Calculated properties

| crystal | space group | case | theory | volume [Å³ per atom] | experiment |
|---|---|---|---|---|---|
| SnAuMgLi | #216 | - | PET-MAD-S 1.6 (machine-learned potential) | 18.1 | volume 16.89 Å³/atom (diffraction) |
| Cs2BrCl | #123 | - | PBEsol | 36.0 | - |
| BeCdZnTe3 | P3m1 | - | SevenNet-0+D3(BJ) (machine-learned potential) | 27.9 | - |
| In4GaAlSb6 | Cm | - | PET-OMat-S+D3(BJ) (machine-learned potential) | 32.9 | - |
| Al3Mn | #221 | - | PET-OMat-S (machine-learned potential) | 14.5 | - |
| VTi3C2N2 | #8 | (001) in-plane biaxial strain of -2.4% | PBEsol | 9.0 | - |
| BiTiBaNaO6 | #216 | - | PBE | 14.0 | - |
| GaAlN2 | #123 | under uniaxial strain of +1% in the [110] direction | PET-OMat-S+D3(BJ) (machine-learned potential) | 8.9 | - |
| WZrC | #156 | (11-20) in-plane biaxial strain of -2.25% | r2SCAN | 14.0 | - |
| rock-salt NaCl | Fm-3m | - | PBEsol | 21.9 | volume 21.99 Å³/atom (293 K, diffraction) |
| PbSi4C3Ge2 | #156 | - | MACE-MPA-0 (machine-learned potential) | 15.6 | - |
| Co2CS | Pmn21 | -1.5% biaxial strain in the (010) plane | PBE | 10.9 | - |